## NaRhBr6 (R-3, rhombohedral)
mBEEF results
remark: doubtful: it includes the strain energy of another functional's geometry
E_form: -0.6 eV/atom

## Ta8Ru3In (P4/mmm, tetragonal)
r2SCAN meta-GGA results
mass density: 15.05 g/cm3
average nearest-neighbor distance: 2.785 Å
a-axis lattice constant: 3.209 Å
lattice parameter c: 19.99 Å
⟨dNN⟩ (In site, 8-fold coordination): 2.976 Å

## AgGaP2Se6 (P-31c, trigonal)
r2SCAN+D3(BJ) results
average volume per atom: 23 A^3/atom
experimental value: volume 23.44 Å³/atom (diffraction)

## CaAu4In2Sn (R-3m, rhombohedral)
HSE03 results
average volume per atom: 22 A^3/atom

## pyrochlore-type In2Si2O7, -1% equibiaxial strain in (001)
HSE06 hybrid DFT results
average volume per atom: 9 A^3/atom
experimental value: unstrained In2Si2O7 (C2/m): volume 11.89 Å³/atom (300 K, diffraction)

## ScIr2Cd (Fm-3m, cubic), constrained to the ScIr2In lattice
optB88-vdW results
density of states within about 0.2 eV of the Fermi energy: 0.506 states/eV per atom
mean magnitude of the group velocity on the Fermi surface: 6.407 10⁵ m/s

## BeMg3TeS3 (Amm2, orthorhombic)
GGA-PBEsol results
hole effective mass mh* harmonically averaged over directions: 0.460 m_e
VRH shear modulus G: 20.16 GPa
Young's modulus (Voigt–Reuss–Hill average): 54.14 GPa
median optical transition energy: 6.128 eV
Hill-averaged Poisson ratio: 0.343

## CsTlZn2P2 (P-3m1)
DFT-LDA results
wavenumber of the lowest-lying optical phonon at the Brillouin zone centre (negative if imaginary): 37.23 cm^-1

## LiMgLa2Rh2Si4 (C222, orthorhombic)
r2SCAN meta-GGA results
average volume per atom: 18 A^3/atom

## Pd4NiCoSn2 (Pmmm, orthorhombic)
HISS results
calculated band gap: 0.0 eV

## CaAuIn3 (I4mm, tetragonal)
WC results
remark: doubtful: it includes the strain energy of another functional's geometry
E_form: -0.4 eV/atom

## Mn5Pd (Pmmm, orthorhombic)
PBEsol+DMFT results
maximum PM-phase persistent d-shell moment: 0.905 Bohr magnetons
largest equal-time local magnetic moment of any d shell: 2.269 Bohr magnetons
quasiparticle mass renormalisation: 1.795

## Pd2AuCuSn4 (P-3m1, trigonal), constrained to the Co2AuCuSn4 lattice
LDA (VWN) results
density of states within about 0.2 eV of the Fermi energy: 0.351 states/eV per atom

## SrTaF7 (P21/m, monoclinic)
DFT-LDA results
calculated minimum direct band gap: 5.474 eV

## Sr2Au2PAs (P-6m2), -1.2% uniaxial strain along [11-20]
GAM results
average volume per atom: 25 A^3/atom

## TlAgCdS2 (P2/c, monoclinic)
r2SCANh results
calculated band gap: 2.0 eV